Computed values

Compound; Theory; Formation energy [eV per atom]; experiment
tetragonal dimolybdenum nitride; r2SCAN+rVV10; -0.37; formation enthalpy = -81.9 kJ/mol, or -0.283 eV per atom (at 298 K, by combustion calorimetry)